Q: What does PET-OMat-S (machine-learned potential) give for Li3SbTe4 in Pm-3m, no. 221?
A: The elastic stiffness constant C11 is 100.0 GPa, the elastic stiffness constant C12 is -0.99 GPa and the elastic stiffness constant C44 is -5.28 GPa.

Task: estimate the DFT (PBEsol) result for Cu2Se in Pn-3m, no. 224.
Answer: elastic stiffness constant C11 61.96 GPa, elastic stiffness constant C12 61.40 GPa and elastic stiffness constant C44 -1.67 GPa

Task: estimate the PBE+D3(BJ) result for Mg2SbCl in R3m, no. 160 (remark: doubtful: the cell is unstable against strain in DFT).
Answer: elastic stiffness constant C11 68.09 GPa, elastic stiffness constant C12 40.76 GPa, elastic stiffness constant C13 16.51 GPa, elastic stiffness constant C33 32.07 GPa and elastic stiffness constant C44 18.32 GPa

Q: What does PET-OMat-S (machine-learned potential) give for Hg2Sn in Fm-3m?
A: The elastic stiffness constant C11 is 42.75 GPa, the elastic stiffness constant C12 is 34.39 GPa and the elastic stiffness constant C44 is 0.24 GPa.

Task: estimate the DFT (PBEsol) result for Au (remark: doubtful).
Answer: elastic stiffness constant C11 194.2 GPa, elastic stiffness constant C12 167.0 GPa, ν_H 0.433 and longitudinal wave speed c_L in a polycrystal 3.292 km s⁻¹
In experiments on it, the C11 is 186 GPa (fcc, single crystal, 298 K), the C12 is 169.7 GPa (single crystal, 0 K), the Poisson's ratio is 0.44 (293 K) and the longitudinal speed of sound is 3.24 km/s (approximate).

Q: What does SevenNet-l3i5 (machine-learned potential) give for CoNi2Si in Fm-3m?
A: The elastic stiffness constant C11 is 168.4 GPa, the elastic stiffness constant C12 is 172.5 GPa and the elastic stiffness constant C44 is 96.56 GPa.

Q: What does PET-OMat-S (machine-learned potential) give for In2NiSn in Fm-3m?
A: The elastic stiffness constant C11 is 42.83 GPa, the elastic stiffness constant C12 is 66.49 GPa and the elastic stiffness constant C44 is -25.86 GPa.

Task: estimate the DFT (PBE) result for PbHgS2 in P3m1 (remark: doubtful: the cell is unstable against strain in DFT).
Answer: elastic stiffness constant C11 50.95 GPa, elastic stiffness constant C12 29.72 GPa, elastic stiffness constant C13 25.80 GPa, elastic stiffness constant C33 44.67 GPa and elastic stiffness constant C44 -11.68 GPa

Task: estimate the PBE+D3(BJ) result for SbNbC2 in R3m (remark: doubtful: the cell is unstable against strain in DFT).
Answer: elastic stiffness constant C11 206.7 GPa, elastic stiffness constant C12 80.13 GPa, elastic stiffness constant C13 6.76 GPa, elastic stiffness constant C33 45.76 GPa and elastic stiffness constant C44 -14.30 GPa

Task: estimate the GFN1-xTB (tight binding) result for fcc Nb (remark: doubtful: the cell is unstable against strain in DFT).
Answer: elastic stiffness constant C11 24.50 GPa, elastic stiffness constant C12 119.8 GPa and elastic stiffness constant C44 -40.76 GPa

Task: estimate the PET-OMat-S+D3(BJ) (machine-learned potential) result for GeSiP2 in P3m1.
Answer: elastic stiffness constant C11 139.4 GPa, elastic stiffness constant C12 33.58 GPa, elastic stiffness constant C13 3.05 GPa, elastic stiffness constant C33 36.35 GPa and elastic stiffness constant C44 -14.76 GPa

Q: What does PET-OMat-S (machine-learned potential) give for SnFeIr2 in Fm-3m, no. 225 (remark: doubtful: the cell is unstable against strain in DFT)?
A: The elastic stiffness constant C11 is 86.22 GPa, the elastic stiffness constant C12 is 239.7 GPa and the elastic stiffness constant C44 is 66.81 GPa.

Q: What does SevenNet-l3i5 (machine-learned potential) give for ZrSi2Ge3 in I-4m2, no. 119?
A: The elastic stiffness constant C11 is 106.2 GPa, the elastic stiffness constant C12 is 42.35 GPa, the elastic stiffness constant C13 is 66.96 GPa, the elastic stiffness constant C33 is 123.4 GPa and the elastic stiffness constant C44 is -10.75 GPa.

Task: estimate the DFT (PBEsol) result for NbLiBr3 in P63/mmc, no. 194.
Answer: elastic stiffness constant C11 33.62 GPa, elastic stiffness constant C12 33.35 GPa, elastic stiffness constant C13 10.57 GPa, elastic stiffness constant C33 53.81 GPa and elastic stiffness constant C44 -1.27 GPa

Task: estimate the SevenNet-l3i5 (machine-learned potential) result for ReK2F4Cl2 in P4/mmm, no. 123.
Answer: elastic stiffness constant C11 81.60 GPa, elastic stiffness constant C12 27.01 GPa, elastic stiffness constant C13 8.74 GPa, elastic stiffness constant C33 35.43 GPa and elastic stiffness constant C44 -0.02 GPa

Task: estimate the SevenNet-l3i5 (machine-learned potential) result for CuLiF2 in P4/mmm, no. 123 (remark: doubtful: it relaxed to a cell whose proportions differ from the given one's by over 8%).
Answer: elastic stiffness constant C11 92.20 GPa, elastic stiffness constant C12 68.61 GPa, elastic stiffness constant C13 79.39 GPa, elastic stiffness constant C33 110.8 GPa and elastic stiffness constant C44 18.87 GPa

Task: estimate the MACE-MPA-0 (machine-learned potential) result for SnMgO2 in P-6m2, no. 187 (remark: doubtful: the cell is unstable against strain in DFT).
Answer: elastic stiffness constant C11 85.87 GPa, elastic stiffness constant C12 91.99 GPa, elastic stiffness constant C13 44.63 GPa, elastic stiffness constant C33 94.26 GPa and elastic stiffness constant C44 19.57 GPa

Task: estimate the PET-OMAD-S (machine-learned potential) result for rutile HfO2.
Answer: elastic stiffness constant C11 191.9 GPa, elastic stiffness constant C12 256.1 GPa, elastic stiffness constant C13 147.6 GPa, elastic stiffness constant C33 462.7 GPa and elastic stiffness constant C44 99.92 GPa

Task: estimate the rigid-ion Morse (force field) result for Sn2GeSiO8 in I-4, no. 82.
Answer: elastic stiffness constant C11 297.8 GPa, elastic stiffness constant C12 320.1 GPa, elastic stiffness constant C13 83.34 GPa, elastic stiffness constant C33 161.3 GPa and elastic stiffness constant C44 30.88 GPa

Task: estimate the DFT (PBE) result for Ru in Im-3m, no. 229 (remark: doubtful: the cell is unstable against strain in DFT).
Answer: elastic stiffness constant C11 54.95 GPa, elastic stiffness constant C12 395.8 GPa and elastic stiffness constant C44 180.1 GPa

Task: estimate the PET-MAD-S 1.6 (machine-learned potential) result for Zr3C2 in P63/mmc, no. 194.
Answer: elastic stiffness constant C11 279.0 GPa, elastic stiffness constant C12 59.60 GPa, elastic stiffness constant C13 56.38 GPa, elastic stiffness constant C33 293.2 GPa and elastic stiffness constant C44 -32.18 GPa

Task: estimate the PET-OMat-S (machine-learned potential) result for Cu2GePAs in P4mm, no. 99.
Answer: elastic stiffness constant C11 83.71 GPa, elastic stiffness constant C12 46.66 GPa, elastic stiffness constant C13 48.61 GPa, elastic stiffness constant C33 73.89 GPa and elastic stiffness constant C44 -6.89 GPa

Task: estimate the CHGNet 0.3.0 (machine-learned potential) result for rock-salt SnS in Fm-3m (on the lattice of PbS).
Answer: elastic stiffness constant C11 42.92 GPa, elastic stiffness constant C12 54.73 GPa and elastic stiffness constant C44 7.16 GPa

Q: What does PET-OMat-S (machine-learned potential) give for Al2Zn2Na in I4/mmm, no. 139?
A: The elastic stiffness constant C11 is 35.43 GPa, the elastic stiffness constant C12 is 46.95 GPa, the elastic stiffness constant C13 is 34.01 GPa, the elastic stiffness constant C33 is 98.11 GPa and the elastic stiffness constant C44 is 25.08 GPa.

Q: What does revPBE give for rock-salt ZnS in Fm-3m?
A: The elastic stiffness constant C11 is 147.4 GPa.

Q: What does PET-OMAD-S (machine-learned potential) give for Cu2MgS2Se in P3m1, no. 156?
A: The elastic stiffness constant C11 is 95.11 GPa, the elastic stiffness constant C12 is 65.24 GPa, the elastic stiffness constant C13 is 53.19 GPa, the elastic stiffness constant C33 is 107.3 GPa and the elastic stiffness constant C44 is -1.94 GPa.

Q: What does SevenNet-l3i5 (machine-learned potential) give for CoAl2 in P-3m1, no. 164?
A: The elastic stiffness constant C11 is 280.1 GPa, the elastic stiffness constant C12 is 151.3 GPa, the elastic stiffness constant C13 is 134.2 GPa, the elastic stiffness constant C33 is 203.7 GPa and the elastic stiffness constant C44 is 36.99 GPa.

Task: estimate the DFT (PBE) result for ScLaO3 in P3m1, no. 156 (remark: doubtful: the cell is unstable against strain in DFT).
Answer: elastic stiffness constant C11 181.8 GPa, elastic stiffness constant C12 135.1 GPa, elastic stiffness constant C13 63.68 GPa, elastic stiffness constant C33 110.5 GPa and elastic stiffness constant C44 54.19 GPa

Q: What does DFT (PBEsol) give for cubic Ag2O?
A: The elastic stiffness constant C11 is 89.38 GPa, the elastic stiffness constant C12 is 87.24 GPa and the elastic stiffness constant C44 is -2.11 GPa.

Q: What does SevenNet-l3i5 (machine-learned potential) give for Fe2AsBr in P-6m2, no. 187?
A: The elastic stiffness constant C11 is -10.86 GPa, the elastic stiffness constant C12 is 83.21 GPa, the elastic stiffness constant C13 is 31.06 GPa, the elastic stiffness constant C33 is 124.1 GPa and the elastic stiffness constant C44 is -21.49 GPa.

Task: estimate the MACE-MPA-0 (machine-learned potential) result for PtPd4Ge in P-6m2, no. 187.
Answer: elastic stiffness constant C11 208.6 GPa, elastic stiffness constant C12 215.9 GPa, elastic stiffness constant C13 109.4 GPa, elastic stiffness constant C33 286.7 GPa and elastic stiffness constant C44 15.52 GPa

Task: estimate the PBE+D3(BJ) result for AlLiI4 in P-4m2, no. 115 (remark: doubtful: the cell is unstable against strain in DFT).
Answer: elastic stiffness constant C11 22.78 GPa, elastic stiffness constant C12 31.50 GPa, elastic stiffness constant C13 23.52 GPa, elastic stiffness constant C33 21.32 GPa and elastic stiffness constant C44 7.70 GPa